How well do first-principles methods describe Mn2VAl (Fm-3m)?

Net moment
- calculated, DFT (r2SCAN): 1.045 μB/atom
- measured: 0.5 μB (saturation moment per atom, L2_1 Heusler)
- measured: 0.485 μB (saturation moment per atom, full Heusler, 5 K, magnetisation)
- measured: 0.455 μB (saturation moment per atom, L2_1)